compound  space group  system  theory  remark  result  measured
NaCu4S4  P-3m1  neutral Na vacancy, 36-atom cell, from the pure elements  PBEsol  -  formation energy 1.81 eV  -
TiPd₂  I4/mmm  (001)-oriented surface, 8.6 Å film  optB88-vdW  -  electronic density of states near the Fermi level (within about 0.2 eV) 0.927 states/eV per atom  -
metacinnabar (mercury(II) sulfide)  -  lead substituting for mercury (PbHg), 6.25% Pb  r2SCAN+rVV10  -  theoretical largest eigenvalue gap in the neighborhood of the Fermi level 0.450 eV; theoretical HOMO-LUMO gap 0.450 eV  HgS (F-43m): optical gap = 0.54 eV (film, absorption edge from transmission and reflection)
MoO3  P1  neutral Mo vacancy (site 3 of 4), 32-atom cell  HSE06  -  theoretical largest eigenvalue gap in the neighborhood of the Fermi level 2.304 eV; theoretical HOMO-LUMO gap 2.304 eV; total spin magnetic moment of the cell 4 μB; maximum spin magnetic moment on a single atom 1.408 μB  undoped MoO3 (orthorhombic layer structure, Pbnm, Pnma): band gap = 3.05 eV (298 K)
Ga2Al3PSb2As2  C2  -  HSE06  -  ΔH_mix relative to Ga₂Al₃PAs₄ (Imm2) and Ga₂Al₃PSb₄ (Imm2) 12.64 meV atom⁻¹  -
MgSc2Au4In  R-3m  (11-20) surface, 7.0 Å film  SOGGA  -  electronic density of states near the Fermi level (within about 0.2 eV) 0.567 states/eV per atom  -
YPdAs  Pnma  (100)-oriented surface, 3.5 Å film  PBEsol  -  E_surf 1.41 J/m2  -
ZnAlPS  R3m  -  PBEsol  -  elastic-constant Debye temperature T_D 433.2 K  -
NbRu₃  I4/mmm  (100)-oriented surface, 7.7 Å film  HSE03  doubtful: it includes the strain energy of another functional's geometry  E_surf 2.89 J/m2  -
Sr5As3  P63/mcm  La substituting for Sr (14-fold site), 1 in 30  r2SCAN+SOC  -  electronic density of states near the Fermi level (within about 0.4 eV) 0.252 states/eV per atom  -
Rb2BaCd2Se4  C2/m  -  AK13  doubtful  directionally averaged hole effective mass (harmonic mean) 1.598 mₑ  -
La2CoAg  P21/m  -  r²SCAN  -  shortest interatomic distance d_min 2.523 Å  -
Ba₅Bi₂P  P1̄  neutral vacancy on the bismuth sublattice (VBi), 32-atom cell  PBEsol  -  electronic density of states near the Fermi level (within about 0.4 eV) 0.717 states/eV per atom  -
MgSc₄Al₅  P4/mmm  (101)-oriented surface, 12.5 Å film  SOGGA  -  electron work function 3.63 eV  -
ZrZn₂Sb  I4̄m2  -  r2SCAN-L  doubtful: it includes the strain energy of another functional's geometry  E_form -0.31 eV/atom  -
Ba₂YS₃  P3̄m1  -  LDA  -  electronic density of states near the Fermi level (within about 0.2 eV) 0.293 states/eV per atom  -
NaGaO2  Pna21  (010) surface, 10.8 Å film  r²SCAN  -  EA 3.05 eV  -
BaPdSbO₆  P312  -  PBEsol  -  bulk elastic modulus 93 GPa  -
Ga₂BiSbS₄  P2/m  -  r²SCAN  -  ΔH_mix relative to GaBiS₂ (R3̄m) and GaSbS₂ (R3̄m) 2.497 meV atom⁻¹  -
Zr₆Ti₁₂O  R3̄m  -  PBEsol  -  minimum optical phonon frequency ω_min at the Γ point (imaginary modes negative) 83.52 cm⁻¹  -
Na2PbGeSe4  Cm  neutral Na vacancy, 32-atom cell, from the pure elements  HSE06  doubtful: it includes the strain energy of another functional's geometry  formation energy 2.96 eV  -
ScSbO4  C2/c  neutral Sb vacancy, 24-atom cell  HSE06  -  theoretical largest eigenvalue gap in the neighborhood of the Fermi level 1.859 eV; theoretical HOMO-LUMO gap 0.302 eV; total spin magnetic moment of the cell 5 μB; maximum spin magnetic moment on a single atom 1.278 μB  -
AuSn4Sb2  C2/m  -  PBEsol  -  cell volume per atom 28.0 Å3/atom  -
RhGa  P2₁3  -  PET-OMAD-S+D3(BJ) (machine-learned potential)  -  cell volume per atom 13.4 Å3/atom  RhGa (Pm-3m): volume = 13.55 Å³/atom (diffraction)